First-principles data

r2SCAN with spin–orbit coupling predicts that CuSiAsS (space group R3m) (remark: The undoped crystal's own electrons and holes change the coefficient by 10 μV/K or more up to 10¹⁹ per cm³ at 600 K and up to 10²⁰ at 900 K, and the second set's often at heavier doping and lower temperature too. Those values, of which some even have their sign reversed, hang on the gap, and on giving electrons and holes the same relaxation time. r2SCAN usually makes a gap too narrow. HSE06 gives these bands a gap of 0.99 eV) has an intrinsic σ/τ along the a axis at 300 K of 0.0031 ×10¹⁸ per Ω m s, an intrinsic σ/τ along the a axis at 600 K of 0.37 ×10¹⁸ per Ω m s, an intrinsic σ/τ along the a axis at 900 K of 2.4 ×10¹⁸ per Ω m s, a relaxation-time-normalized electrical conductivity of the undoped crystal parallel to the c axis at 300 K of 0.0014 ×10¹⁸ per Ω m s, a relaxation-time-normalized electrical conductivity of the undoped crystal parallel to the c axis at 600 K of 0.14 ×10¹⁸ per Ω m s and a relaxation-time-normalized electrical conductivity of the undoped crystal parallel to the c axis at 900 K of 0.74 ×10¹⁸ per Ω m s.

r2SCAN gives InAlN2 (space group I-42d) a formation energy of -0.83 eV per atom.

r2SCAN gives LiBC (space group P63/mmc) (at 600 K) a median MFP of heat-carrying phonons of 14 nm, a median phonon group velocity (heat-carrying modes) of 9.3 km/s and a median lifetime of the phonons responsible for heat conduction of 1.6 ps.

r2SCAN gives Ni2Ge (space group P63/mmc) a pressure coefficient of the highest-frequency mode of 2.6 cm-1/GPa, a γi of the highest-frequency mode of 1.75, a min. Grüneisen γ (modes ≥ 50 cm-1) of -0.3 and a bulk modulus (K) of 196 GPa.

HSE06 with spin–orbit coupling gives conduction-band electrons in Hf₂ZrSe₆ (space group C2/m) a peak relaxation-time-normalized power factor at 300 K of 16 ×10¹⁰ W/(m K² s), a peak relaxation-time-normalized power factor at 600 K of 40 ×10¹⁰ W/(m K² s) and a peak relaxation-time-normalized power factor at 900 K of 65 ×10¹⁰ W/(m K² s).

r2SCAN+U predicts that CuCoPdO₄ (space group Imma) has an rms atomic displacement of copper per Cartesian direction at 298 K of 0.085 Å, an rms atomic displacement of cobalt per Cartesian direction at 298 K of 0.054 Å, an rms atomic displacement of palladium per Cartesian direction at 298 K of 0.053 Å and an rms atomic displacement of oxygen per Cartesian direction at 298 K of 0.067 Å.

r2SCAN+rVV10 predicts that LiTl₂CuSe₄ (space group I-4) (at 300 K) has a wavenumber below which vibrational modes carry 50% of the heat current of 21 cm^-1 and a wavenumber below which vibrational modes carry 90% of the heat current of 53 cm^-1.

r2SCAN with spin–orbit coupling gives p-type conduction in Li₂PtF₆ (space group P4₂/mnm) (remark: The holes are so heavy that they may hop rather than move in bands, which the calculation assumes) a S at carrier concentration 1e+18 cm⁻³ and T = 600 K of 858 uV/K, a S at carrier concentration 1e+19 cm⁻³ and T = 600 K of 659 uV/K, a S at carrier concentration 1e+20 cm⁻³ and T = 600 K of 460 uV/K and a S at carrier concentration 1e+21 cm⁻³ and T = 600 K of 259 uV/K.

r2SCAN predicts that FePdOTe (space group P4/nmm) (at 300 K) (remark: metallic, and in good metals electrons carry most of the heat; the lattice part leaves out scattering by electrons, so may be too high) has a κL,a of 4.3 W/(m·K), a lattice thermal conductivity along [010] of 4.3 W/(m·K) and a lattice thermal conductivity along the c axis of 1.3 W/(m·K).

r2SCAN+rVV10 predicts that PtSe₂ (space group R-3m) (at 600 K) has a frequency at 50% cumulative lattice thermal conductivity for 100 nm grains of 75 cm^-1 and a frequency at 90% cumulative lattice thermal conductivity for 100 nm grains of 130 cm^-1.

r2SCAN predicts that Mg₂B₂O₅ (space group P-1) (at 300 K) has a frequency at 50% cumulative lattice thermal conductivity for 100 nm grains of 133 cm^-1 and a frequency at 90% cumulative lattice thermal conductivity for 100 nm grains of 295 cm^-1.

r2SCAN with spin–orbit coupling predicts that conduction-band electrons in Ge₂SiO₆ (space group C2/c) has a S at carrier concentration 1e+18 cm⁻³ and T = 900 K of -548 uV/K, a S at carrier concentration 1e+19 cm⁻³ and T = 900 K of -351 uV/K and a S at carrier concentration 1e+20 cm⁻³ and T = 900 K of -167 uV/K.

r2SCAN predicts that PdV₂O₆ (space group C2/c) (at 600 K) has a κL,a of 2.4 W/(m·K), a lattice thermal conductivity along [010] of 1.7 W/(m·K) and a lattice thermal conductivity along the c axis of 2.3 W/(m·K).

r2SCAN predicts that Mg₂InSbN₄ (space group Pmn2₁) (at 300 K) has a lattice thermal conductivity of 49 W/(m·K), an isotopically pure lattice thermal conductivity of 50 W/(m·K), a κph with boundary scattering for 100 nm grains of 15 W/(m·K), a lattice contribution to the thermal diffusivity of 22 mm²/s, an isochoric heat capacity Cv of 2.18 MJ/(m³ K) and an anharmonic linewidth/frequency (heat-capacity-weighted, %) of 0.42.

r2SCAN gives calcite-type ScBO₃ (space group R-3c) an optical permittivity ε_opt of 3.63, an ε_ion of 9.49, a refractive index n of 1.90, a birefringence Δn of 0.083, a below-gap reflectance of 0.097 and an electronic dipole polarizability of 5.58 Å³ per formula unit. In experiments on it, the refractive index is 1.872 (at 589 nm, greatest principal value, handbook value in mineralogists' notation).

r2SCAN gives Pt₄SeS₃ (space group P-4m2) an rms atomic displacement of platinum per Cartesian direction at 0 K of 0.030 Å, an rms atomic displacement of selenium per Cartesian direction at 0 K of 0.034 Å and an rms atomic displacement of sulfur per Cartesian direction at 0 K of 0.041 Å.

HSE06 with spin–orbit coupling gives electrons in C10H18CaO5 (space group P-1) (remark: The electrons are so heavy that they may hop rather than move in bands, which the calculation assumes) a S at carrier concentration 1e+18 cm⁻³ and T = 600 K of -742 uV/K, a S at carrier concentration 1e+19 cm⁻³ and T = 600 K of -544 uV/K, a S at carrier concentration 1e+20 cm⁻³ and T = 600 K of -346 uV/K and a S at carrier concentration 1e+21 cm⁻³ and T = 600 K of -148 uV/K.

HSE06 with spin–orbit coupling gives electrons in GeNb2O6 (space group Cc) a S at carrier concentration 1e+18 cm⁻³ and T = 600 K of -764 uV/K, a S at carrier concentration 1e+19 cm⁻³ and T = 600 K of -566 uV/K, a S at carrier concentration 1e+20 cm⁻³ and T = 600 K of -367 uV/K and a S at carrier concentration 1e+21 cm⁻³ and T = 600 K of -168 uV/K.

r2SCAN predicts that ScZr₃F₁₅ (space group R-3c) has a strongest IR peak position of 459 cm^-1, an absolute infrared intensity of the most intense band of 3171 km/mol, an infrared intensity sum of 9788 km/mol and a highest infrared-active longitudinal optical mode frequency of 651 cm^-1.

HSE06 gives the N(1s) photoemission peak of Pd(NO₃)₂ (space group P2₁/c) an EB referred to the valence-band maximum (VBM) of 403.76 eV.

r2SCAN+rVV10 and r2SCAN predicts that BaAs₂P (space group C2/m) has a strongest IR peak position of 103 cm^-1, an absolute infrared intensity of the most intense band of 111 km/mol, an infrared intensity sum of 392 km/mol and a highest infrared-active longitudinal optical mode frequency of 339 cm^-1.

r2SCAN+U gives MgNi₂O₃ (space group P-3m1) (at 600 K) a frequency at 50% cumulative lattice thermal conductivity for 100 nm grains of 151 cm^-1 and a frequency at 90% cumulative lattice thermal conductivity for 100 nm grains of 366 cm^-1.

r2SCAN+rVV10 predicts that Cu2HgSnTe3Se (space group Cm) has a mean phonon frequency of 115 cm^-1, a θD (from mean phonon frequency) of 221 K, a maximum phonon gap of 17 cm^-1, a ZPE of 21.4 meV per atom and a constant-volume specific heat capacity at 298 K of 0.213 kJ/(kg K).

r2SCAN predicts that L12 PdCu3 (space group Pm-3m) has a formation energy of -0.10 eV per atom.

HSE06 predicts that CaIrTeO₆ (space group P-31c) has an optical permittivity ε_opt of 4.30, a refractive index n of 2.07, a birefringence Δn of 0.468, a below-gap reflectance of 0.122 and an electronic dipole polarizability of 14.7 Å³ per formula unit.

HSE06 with spin–orbit coupling predicts that p-type conduction in BaCa₂MgSi₂O₈ (space group P-3m1) has a peak relaxation-time-normalized power factor at 300 K of 12 ×10¹⁰ W/(m K² s), a peak relaxation-time-normalized power factor at 600 K of 26 ×10¹⁰ W/(m K² s) and a peak relaxation-time-normalized power factor at 900 K of 33 ×10¹⁰ W/(m K² s).

HSE06 with spin–orbit coupling gives p-type conduction in CaBi₆O₄(PO₄)₄ (space group P-1) (remark: The holes are so heavy that they may hop rather than move in bands, which the calculation assumes) a S at carrier concentration 1e+18 cm⁻³ and T = 900 K of 815 uV/K, a S at carrier concentration 1e+19 cm⁻³ and T = 900 K of 617 uV/K, a S at carrier concentration 1e+20 cm⁻³ and T = 900 K of 419 uV/K and a S at carrier concentration 1e+21 cm⁻³ and T = 900 K of 222 uV/K.

r2SCAN+rVV10 gives Sr₂ZnBiAs (space group Cmc2₁) (at 300 K) a lattice thermal conductivity κL of an individual 100 nm crystallite along the a axis of 1.6 W/(m·K), a single-grain lattice thermal conductivity κl (b axis, 100 nm grain) of 0.66 W/(m·K) and a lattice thermal conductivity along the c axis within a single 100 nm grain of 0.89 W/(m·K).

r2SCAN+rVV10 gives Ag₃VSe₃S (space group R3m) an average phonon frequency of the Ag atoms of 91 cm^-1, an average phonon frequency of the V atoms of 270 cm^-1, an average phonon frequency of the Se atoms of 154 cm^-1 and an average phonon frequency of the S atoms of 268 cm^-1.

r2SCAN+rVV10 gives CrSiTe₃ (space group R-3) (at 600 K) a κL,a of 7.5 W/(m·K), a lattice thermal conductivity along [010] of 7.5 W/(m·K) and a lattice thermal conductivity along the c axis of 0.78 W/(m·K).

r2SCAN gives Bi₄V₂O₁₁ (space group Cm) an elastic constant C11 of 94.9 GPa, an elastic constant C12 of 43.6 GPa, an elastic constant C13 of 27.2 GPa, an elastic constant C22 of 83.4 GPa, an elastic constant C23 of 37.3 GPa and an elastic constant C33 of 93.0 GPa.

r2SCAN with spin–orbit coupling predicts that CaZnSn (space group P6₃/mmc) (remark: The undoped crystal's own electrons and holes change the coefficient by 10 μV/K or more up to 10²⁰ per cm³ at 300 K, up to 10²⁰ at 600 K and up to 10²⁰ at 900 K, and the second set's often at heavier doping and lower temperature too. Those values, of which some even have their sign reversed, hang on the overlap, and on giving electrons and holes the same relaxation time. r2SCAN can close a real gap. HSE06 gives these bands no gap) has an undoped Seebeck coefficient at 300 K in the density-of-states scattering model of 30 uV/K, an undoped Seebeck coefficient at 600 K in the density-of-states scattering model of 52 uV/K and an undoped Seebeck coefficient at 900 K in the density-of-states scattering model of 44 uV/K.